[PBEsol] SnGe5 [Imm2], (100) plane strained biaxially by +0.8%: volume = 25.0 Å³/atom
[PET-OMat-S (machine-learned potential)] Zr6CoAl2 [P-62m]: volume = 20.2 Å³/atom
[SevenNet-0 (machine-learned potential)] AuAg2In3 [Amm2], +1% uniaxial strain along [100]: volume = 21.5 Å³/atom
[r²SCAN] stannite copper cadmium tin sulphide, (001) plane strained biaxially by -2.4%: volume = 20.8 Å³/atom
[PBEsol] MgIr2Si [Fm-3m]: volume = 13.3 Å³/atom
[EAM (force field)] Mo2Pd3 [Cmcm]: volume = 16.1 Å³/atom
[PBEsol] MoPtNiAl3 [Amm2]: volume = 13.7 Å³/atom
[r²SCAN] ZrMoSiGe [Pmmm], under 12 GPa pressure: volume = 15.4 Å³/atom
[MACE-MPA-0 (machine-learned potential)] ordered Ba0.5Sr0.5TiO3 [R3m]: volume = 12.9 Å³/atom
[rev-vdW-DF2] ordered In0.5Al0.5N [P3m1]: volume = 13.3 Å³/atom
[SevenNet-0+D3(BJ) (machine-learned potential)] Mg2Cd3Sn3O8 [C2] (remark: doubtful: it relaxed to a cell whose proportions differ from the given one's by over 8%): volume = 15.2 Å³/atom
[PET-OMAD-S (machine-learned potential)] Ga2AsN [Cm]: volume = 16.1 Å³/atom
[PBEsol] Mn5Co4Ni [P4/mmm]: volume = 11.3 Å³/atom
[SCAN] ordered CdSe0.25S0.75 [P-43m]: volume = 25.9 Å³/atom
[GFN1-xTB (tight binding)] Ge3Si7 [Cm], +1.2% uniaxial strain along [100]: volume = 22.8 Å³/atom
[Tersoff (force field)] GeSi2 [P3m1], -2% strain applied along the [0001] axis: volume = 20.6 Å³/atom
[SevenNet-l3i5 (machine-learned potential)] SrPd2As2 [I4/mmm]: volume = 20.5 Å³/atom
[PBEsol] ordered Zr0.25Ti0.75O2 [P2], +1.6% strain applied along the [001] axis: volume = 10.7 Å³/atom
[PET-OMat-S+D3(BJ) (machine-learned potential)] ordered Hf0.25Ti0.75O2 [C2/m], +0.75% strain applied along the [001] axis: volume = 11.0 Å³/atom
[vdW-DF-cx] ZnPbO2 [P4mm] (remark: doubtful: it relaxed to a cell whose proportions differ from the given one's by over 8%): volume = 14.9 Å³/atom
[AM05] CuAsSe2 [P-4m2] (remark: doubtful: it relaxed to a cell whose proportions differ from the given one's by over 8%): volume = 24.5 Å³/atom
[PBEsol] orthorhombic nickel monogermanide [Pnma], (100) plane strained biaxially by -1.6%: volume = 12.9 Å³/atom [experiment: unstrained NiGe (Pnma): volume = 13.40 Å³/atom (diffraction)]
[PET-OMat-S (machine-learned potential)] ordered In0.5Al0.5Sb [Cm], (100) plane strained biaxially by +0.5%: volume = 26.3 Å³/atom
[PBEsol] Hf4CN2 [Cmme], at 2.5 GPa: volume = 13.1 Å³/atom
[PBEsol] In2YAl3N6 [Cm]: volume = 13.1 Å³/atom
[SCAN] ScInGaN3 [P3m1], (10-10) plane strained biaxially by -2.4% (remark: doubtful: the cell isn't fully relaxed): volume = 10.8 Å³/atom
[PBE] CsCl-type AlRh: volume = 13.5 Å³/atom
[PET-MAD-S 1.6 (machine-learned potential)] GaAlP2 [Cm], +0.8% biaxial strain in the (001) plane: volume = 20.6 Å³/atom
[Tersoff (force field)] Ge3Si [R-3m], +1% biaxial strain in the (0001) plane: volume = 22.3 Å³/atom
[PBE+D4] diamond (carbon), (111) plane strained biaxially by -1.5%: volume = 5.5 Å³/atom [experiment: unstrained C (Fd-3m): volume = 5.67 Å³/atom (293 K, diffraction)]
[r²SCAN] YScInN3 [C2/m], C2/m chemical order, 71% hetero-pairs: volume = 13.0 Å³/atom
[r²SCAN] Cd2Ge [Fm-3m]: volume = 23.2 Å³/atom